r2SCAN+D3(BJ) gives alpha-gallium nitride a static relative permittivity of 9.8. Experiment gives it a static permittivity of 9 (wurtzite). DFT (PBEsol) predicts that yttrium fluoride in No. 164 has a static relative permittivity of 10.1. Measurements on YF3 (Pnma) find a static permittivity of 15.8 (along c, 295 K, polarized infrared reflectance). DFT (PBE) predicts that GaPSe4 in No. 82 has a static relative permittivity of 10.1. DFT (PBEsol) predicts that delafossite LuAgO2 (uniaxially strained by +1% along [11-20]) has a static relative permittivity of 11.1. DFT-LDA gives K3Cl2I in No. 187 (at 2 GPa) a static relative permittivity of 4.7. DFT (PBE) gives silicon carbide in No. 156 (under biaxial strain of +1.5% in the (0001) plane) a static relative permittivity of 10.6. Experimentally, unstrained SiC (wurtzite, P63mc) has a static permittivity of 9.66 (six-layer hexagonal cell). DFT (PBEsol) gives ScCu2InO4 in No. 12 (remark: doubtful) a static relative permittivity of 11.3. DFT (PBE) predicts that MgCl2 in P42/mnm (-1% biaxial strain in the (001) plane) has a static relative permittivity of 8.2.